Computed values

Zn2GeS4 (space group I-4), temperature: 300 / r²SCAN / lattice thermal conductivity along c at 300 K by the Boltzmann equation in r2SCAN 10.23 W/(m K)
EuGd2Te4 (space group Pnma), temperature: 300 / Boltzmann equation in r2SCAN (remark: without scattering by spins) / mean lattice thermal conductivity at 300 K by the Boltzmann equation in r2SCAN 0.83 W/(m K) / lattice thermal conductivity in its worst direction at 300 K by the Boltzmann equation in r2SCAN 0.49 W/(m K) / ratio of the best direction's lattice thermal conductivity to the worst's at 300 K by the Boltzmann equation in r2SCAN 2.59
NbMnB3 (space group Cmcm) / r²SCAN / largest atomic moment 2.33 μB / magnetisation 0.00 T / size of the spin polarisation at Fermi level 0.00 % / lead of parallel spins over the best other order -19 meV per magnetic atom
Pd6CuTe (space group C2/m) / r²SCAN / formation energy -0.16 eV per atom
Ti3V2Ge3 (space group P63/mcm) / GGA-PBEsol / shear modulus 70 GPa / Young's modulus 183 GPa
Zr5Sb3O (11-22) (space group P63/mcm) / r²SCAN / surface energy 0.96 J/m²
Zr2TaTe6 (space group C2/m) / r2SCAN, for the best-conducting or the mean polarisation (remark: above a zero of ε1 at 0.87 eV that is too damped to count) / energy of the lowest plasmon for the best-conducting or the mean polarisation 17.20 eV
Mg3CdS4 (space group Pmn21), temperature: 300 / r²SCAN / lattice thermal conductivity along c at 300 K by the Boltzmann equation in r2SCAN 9.70 W/(m K)
Pt3Bi2Se2 (space group C2/m) / r²SCAN / magnetic moment 0.00 μB per atom
CaCdSeS (space group P3m1), (10-13) surface / r2SCAN+rVV10 / surface energy 0.57 J/m²
MoTeSe (space group P-3m1) / Boltzmann equation in r2SCAN+rVV10 (remark: relaxed again to a volume 11% larger than its try's) / share of the lattice thermal conductivity that is tunnelling between modes at 300 K by the Boltzmann equation in r2SCAN 0.13 % / ratio of the best direction's lattice thermal conductivity to the worst's at 300 K by the Boltzmann equation in r2SCAN 15.84 / lattice thermal conductivity in r2SCAN with dispersion forces at 300 K in the worst direction 2.00 W/(m K) / mean width of the phonons, as a share of their frequency, in r2SCAN with dispersion forces at 300 K 0.4 % / mean lattice thermal conductivity at 300 K by the Boltzmann equation in r2SCAN 21.83 W/(m K)
CdInPSe (space group R3m) / HSE / calculated least direct gap 1.36 eV
CuMgInTe3 (010) (space group Cm) / r²SCAN / surface energy 0.35 J/m²
SrSi2 (space group P4332), temperature: 300 / r²SCAN (remark: without scattering by electrons) / lattice thermal conductivity in its best direction at 300 K by the Boltzmann equation in r2SCAN 3.09 W/(m K) / mean lattice thermal conductivity with one isotope of each element at 300 K by the Boltzmann equation in r2SCAN 3.11 W/(m K) / lattice thermal conductivity along a at 300 K by the Boltzmann equation in r2SCAN 3.09 W/(m K) / lattice thermal conductivity along b at 300 K by the Boltzmann equation in r2SCAN 3.09 W/(m K) / lattice thermal conductivity along c at 300 K by the Boltzmann equation in r2SCAN 3.09 W/(m K); vs measured: thermal conductivity 5.1 W/(m K) (polycrystal, 295 K, less the electrons' part, heat-pulse method)
wurtzite-kesterite Ag2ZnSiS4 / Boltzmann equation in r2SCAN / share of the lattice thermal conductivity that is tunnelling between modes at 300 K by the Boltzmann equation in r2SCAN 20.97 % / ratio of the best direction's lattice thermal conductivity to the worst's at 300 K by the Boltzmann equation in r2SCAN 1.10 / lattice thermal conductivity in its worst direction at 300 K by the Boltzmann equation in r2SCAN 0.59 W/(m K) / mean width of the phonons, as a share of their frequency, at 300 K by the Boltzmann equation in r2SCAN 4.20 % / mean lattice thermal conductivity at 300 K by the Boltzmann equation in r2SCAN 0.61 W/(m K)
Ga2Ge4O11 (space group P-1) / DD-RSH-CAM with spin-orbit coupling / calculated excess of the least direct gap over the band gap by DD-RSH-CAM 0.00 eV